Computed values

vdW-DF-cx gives BaMn2P2 (space group I4/mmm, no. 139) a second-order elastic constant C33 of 125 GPa, a second-order elastic constant C44 of 58.5 GPa and a second-order elastic constant C66 of 86.8 GPa.
In experiments on Yb2CdS4 (Fd-3m), the volume is 24.24 Å³/atom (diffraction). AM05 predicts that Yb2CdS4 (space group Fd-3m, no. 227) has an atomic volume of 24.1 A^3/atom.
Experimentally, Zn (P63/mmc) has a volume of 15.21 Å³/atom (diffraction). vdW-DF2 gives hcp zinc (space group P63/mmc, no. 194) (remark: it relaxed far from the starting structure) an atomic volume of 19.6 A^3/atom.
DFT (PBE) predicts that pyrite-type cobalt diselenide has a spin magnetic moment μS on the cobalt atom of 0.82 μ_B.
When ZrCl2 (R3m) is measured, the volume is 21.33 Å³/atom (diffraction). BLYP predicts that 3R-zirconium dichloride (space group R3m, no. 160) (remark: it relaxed far from the starting structure) has an atomic volume of 38.5 A^3/atom.
As measured, NbFeSb (F-43m) has a Debye temperature of 375 K (polycrystal, calorimetric, C/T vs T² fit below 11 K). LAK predicts that NbFeSb (niobium iron antimonide) (space group F-43m, no. 216) has a longitudinal wave velocity vl of 5.84 km/s, a transverse sound velocity vt of 3.26 km/s and a Debye temperature θD of 409 K.
When ZrPd3 (P63/mmc) is measured, a = 5.623, c = 9.254 Å (TiNi3 type). DFT-LDA predicts that D024 ZrPd3 (space group P63/mmc, no. 194) has a unit-cell parameter a of 5.556 Å and a lattice constant c of 9.128 Å.
As measured, Ta4AlC3 (P63/mmc) has a volume of 12.64 Å³/atom (293 K, diffraction). HSE06 hybrid DFT predicts that Ta4AlC3 MAX phase has an atomic volume of 12.6 A^3/atom.
In the lab, RhSe2 (Pa-3) shows a = 6.002 Å (pyrite). r2SCAN-L predicts that pyrite-type rhodium diselenide has a unit-cell parameter a of 6.090 Å.
In the lab, CaBi2 (Cmcm) shows a = 4.696, b = 17.081, c = 4.611 Å (orthorhombic ZrSi2 type, 300 K, powder XRD, on the paper's own axes). vdW-DF3-opt2 predicts that CaBi2 (space group Cmcm) has a unit-cell parameter a of 4.732 Å, a b-axis lattice constant of 17.013 Å and a lattice constant c of 4.538 Å.
RPA predicts that LuSi (lutetium monosilicide) (space group Cmcm, no. 63) (structure from r2SCAN relaxation) has a binding energy per atom relative to free atoms of 4.95 eV/atom.
revTPSS predicts that K2Ce(PO4)2 (space group I41/amd) has a ΔHf of -2.59 eV/atom.
PBE0 gives tetragonal terbium phosphate a K0 of 148 GPa.
r2SCAN0 gives calomel (mercurous chloride) (at the r2SCAN+rVV10 geometry) a calculated Eg^dir of 4.84 eV.
As measured, CsCdAuS2 (Cmme) has a = 6.583, b = 14.055, c = 6.037 Å (diffraction, on the paper's own axes). r2SCAN-L gives CsCdAuS2 (space group Cmme, no. 67) a unit-cell parameter a of 6.685 Å, a b-axis lattice constant of 14.111 Å and a lattice constant c of 6.108 Å.
Experimentally, Co2TiAl (Fm-3m) has a saturation moment per atom of 0.185 μB. vdW-DF-cx gives L21 Co2TiAl a magnetic moment per atom of 0.24 μ_B/atom.
In the lab, YPtSb (F-43m) shows a = 6.516 Å (diffraction). DFT (PBEsol) predicts that YPtSb (space group F-43m) has a unit-cell parameter a of 6.528 Å.
r2SCAN0 gives NaAl11O17 (space group P63/mmc) a ΔHf of -3.30 eV/atom.
In experiments on CuFeS2 (I-42d), the longitudinal speed of sound is 4.72 km/s (tetragonal chalcopyrite, ceramic, 300 K, ultrasonic 5 MHz transducer), the transverse speed of sound is 2.536 km/s (tetragonal chalcopyrite, ceramic, 300 K, ultrasonic 5 MHz transducer) and the Debye temperature is 294 K (chalcopyrite). revPBE+D3 predicts that chalcopyrite copper iron sulfide (remark: D3 may have made this false) has a longitudinal wave velocity vl of 4.83 km/s, a transverse sound velocity vt of 1.97 km/s and a Debye temperature θD of 257 K.
r2SCAN meta-GGA predicts that chernovite (yttrium arsenate) has a calculated E_gap of 4.87 eV.
When IrAs2 (P21/c) is measured, a = 6.055, b = 6.072, c = 6.159 Å (powder, on the paper's own axes). r2SCAN+D3 gives iridarsenite (iridium diarsenide) a unit-cell parameter a of 6.060 Å, a b-axis lattice constant of 6.072 Å, a lattice constant c of 6.162 Å and a beta of 112.97 degrees.
In experiments on Na3Sn2ClF6 (R-3c), a = 5.741, c = 43.503 Å (296 K, X-ray diffraction). r2SCAN+D4 predicts that Na3Sn2ClF6 (space group R-3c, no. 167) has a unit-cell parameter a of 5.701 Å and a lattice constant c of 42.626 Å.
Experiment gives Cs2CuCl4 (Pnma) a = 9.719, b = 7.658, c = 12.358 Å (diffraction, on the paper's own axes). revTPSS gives Cs2CuCl4 (cesium tetrachlorocuprate) (space group Pnma, no. 62) a unit-cell parameter a of 9.979 Å, a b-axis lattice constant of 7.739 Å and a lattice constant c of 12.446 Å.
vdW-DF3-opt2 predicts that goslarite (ZnSO4·7H2O) has a K0 of 29 GPa.